Computed values

| Compound | Symmetry | System | experiment | Method | V/N [Å³/atom] |
|---|---|---|---|---|---|
| MgIn₂GeO₆ | P6̄m2, #187 | at 16 GPa | - | MACE-MPA-0 (machine-learned potential) | 11.2 |
| KLiBi2O6 | R3 | - | - | DFT (PBEsol) | 13.7 |
| Si3N4 | P63/m | at 20 GPa | Si3N4 (P63/m) at ambient pressure: volume 10.40 Å³/atom (295 K, diffraction) | PBEsol+D3(BJ) | 9.7 |
| KScHf₂O₆ | Amm2, #38 | at 10 GPa | - | PET-OMAD-S+D3(BJ) (machine-learned potential) | 12.6 |